Compound	Space group	Theory	Result	experimental value
V<sub>2</sub>Te<sub>3</sub>	P2<sub>1</sub>/m	DFT (r2SCAN)	saturation magnetic polarisation J<sub>s</sub> 0.001 T; spin polarization P at the Fermi energy 69 %	-
IrCu<sub>3</sub>La<sub>6</sub>Sr<sub>2</sub>O<sub>16</sub>	C2/m	r²SCAN+U	saturation magnetic polarisation J<sub>s</sub> 0.060 T	-
YNiPt2	P4/mmm	DFT (r2SCAN)	saturation magnetic polarisation J<sub>s</sub> 0.092 T; spin polarization P at the Fermi energy -69 %	-
Fe<sub>5</sub>SbP<sub>6</sub>O<sub>24</sub>	P1	r²SCAN+U	saturation magnetic polarisation J<sub>s</sub> 0.079 T	-
Pd<sub>2</sub>Fe<sub>2</sub>Zr<sub>2</sub>HfAs<sub>4</sub>	Pm	DFT (r2SCAN)	saturation magnetic polarisation J<sub>s</sub> 0.25 T; spin polarization P at the Fermi energy -46 %	-
Sc4Mg5Zr4	I4/m	DFT (r2SCAN)	saturation magnetic polarisation J<sub>s</sub> 0.13 T; spin polarization P at the Fermi energy 12 %	-
PbFCl-type europium(II) fluoride bromide	P4/nmm	DFT (r2SCAN)	saturation magnetic polarisation J<sub>s</sub> 1.26 T	-
Ni<sub>15</sub>Mn<sub>2</sub>Sr<sub>2</sub>	R-3m	DFT (r2SCAN)	saturation magnetic polarisation J<sub>s</sub> 0.76 T; spin polarization P at the Fermi energy -67 %	-
Co<sub>4</sub>Fe<sub>3</sub>	R3m	DFT (r2SCAN)	saturation magnetic polarisation J<sub>s</sub> 2.35 T; spin polarization P at the Fermi energy -65 %	-
MnCoRhGe	F-43m	DFT (r2SCAN)	saturation magnetic polarisation J<sub>s</sub> 1.15 T; spin polarization P at the Fermi energy 73 %	saturation moment per atom = 1.225 μB (LiMgPdSn-type (Y-type) cubic Heusler, 5 K, vibrating sample magnetometry up to 50 kOe)
Fe<sub>3</sub>La<sub>2</sub>SrO<sub>9</sub>	P2<sub>1</sub>/c	r²SCAN+U	saturation magnetic polarisation J<sub>s</sub> 0.26 T; spin polarization P at the Fermi energy 100 %	-
CuPd<sub>3</sub>	P6<sub>3</sub>/mmc	DFT (r2SCAN)	saturation magnetic polarisation J<sub>s</sub> 0.082 T; spin polarization P at the Fermi energy -2 %	-
C<sub>10</sub>H<sub>12</sub>Cl<sub>6</sub>FeO<sub>8</sub>Ru<sub>2</sub>	P2<sub>1</sub>/c	r²SCAN+U+rVV10	saturation magnetic polarisation J<sub>s</sub> 0.088 T	-
V<sub>2</sub>Lu<sub>2</sub>O<sub>7</sub>	P1	r²SCAN+U	saturation magnetic polarisation J<sub>s</sub> 0.15 T	V2Lu2O7 (Fd-3m): net moment = 0.176 μB/atom (at 5 K, by magnetisation measurements, on a polycrystal)
VTl<sub>2</sub>HCl<sub>6</sub>	P2<sub>1</sub>/c	r²SCAN+U+rVV10	saturation magnetic polarisation J<sub>s</sub> 0.091 T	-
CoMg<sub>4</sub>Y	Pmma	DFT (r2SCAN)	saturation magnetic polarisation J<sub>s</sub> 0.081 T; spin polarization P at the Fermi energy 26 %	-
CsCu2CoBr8	P-1	r²SCAN+U+rVV10	saturation magnetic polarisation J<sub>s</sub> 0.002 T; spin polarization P at the Fermi energy 66 %	-
IrSc<sub>3</sub>Na<sub>3</sub>O<sub>8</sub>	R-3m	DFT (r2SCAN)	saturation magnetic polarisation J<sub>s</sub> 0.064 T	-
Zn<sub>3</sub>NiTa<sub>2</sub>	P6<sub>3</sub>/mmc	DFT (r2SCAN)	saturation magnetic polarisation J<sub>s</sub> 0.18 T; spin polarization P at the Fermi energy -25 %	-
Ta2Fe5GaB2	P4/mbm	DFT (r2SCAN)	saturation magnetic polarisation J<sub>s</sub> 0.13 T; spin polarization P at the Fermi energy -15 %	-
Co<sub>3</sub>V<sub>4</sub>Zr<sub>2</sub>N<sub>3</sub>	C2/c	DFT (r2SCAN)	saturation magnetic polarisation J<sub>s</sub> 0.17 T; spin polarization P at the Fermi energy -2 %	-
Pu<sub>7</sub>SeBr<sub>12</sub>	R-3	r²SCAN+U	saturation magnetic polarisation J<sub>s</sub> 0.69 T; spin polarization P at the Fermi energy 100 %	-
Ni<sub>2</sub>Y<sub>6</sub>Ge	Immm	DFT (r2SCAN)	saturation magnetic polarisation J<sub>s</sub> 0.007 T; spin polarization P at the Fermi energy 0.0 %	-
Na4FeAl3O8	P1	r²SCAN+U	saturation magnetic polarisation J<sub>s</sub> 0.29 T	-
Sc<sub>4</sub>Si<sub>2</sub>N	I4/mmm	DFT (r2SCAN)	saturation magnetic polarisation J<sub>s</sub> 0.062 T; spin polarization P at the Fermi energy 49 %	-
Ba<sub>4</sub>La<sub>4</sub>Cu<sub>4</sub>O<sub>18</sub>B<sub>3</sub>	Pmm2	DFT (r2SCAN)	saturation magnetic polarisation J<sub>s</sub> 0.004 T; spin polarization P at the Fermi energy -19 %	-
GaMn<sub>5</sub>Se<sub>8</sub>	F-43m	DFT (r2SCAN)	saturation magnetic polarisation J<sub>s</sub> 0.45 T; spin polarization P at the Fermi energy 98 %	-
MoAm<sub>2</sub>N<sub>4</sub>	Fddd	DFT (r2SCAN)	saturation magnetic polarisation J<sub>s</sub> 1.30 T; spin polarization P at the Fermi energy 100 %	-
V<sub>2</sub>Se<sub>3</sub>	P1	DFT (r2SCAN)	saturation magnetic polarisation J<sub>s</sub> 0.44 T	-
TaCrYO<sub>6</sub>	P-31c	r²SCAN+U	saturation magnetic polarisation J<sub>s</sub> 0.21 T	-
RhCoFe<sub>2</sub>P<sub>2</sub>	Pmc2<sub>1</sub>	DFT (r2SCAN)	saturation magnetic polarisation J<sub>s</sub> 0.66 T; spin polarization P at the Fermi energy -40 %	-
Al<sub>3</sub>PdZr<sub>3</sub>Si<sub>2</sub>	P-62m	DFT (r2SCAN)	saturation magnetic polarisation J<sub>s</sub> 0.038 T; spin polarization P at the Fermi energy -11 %	-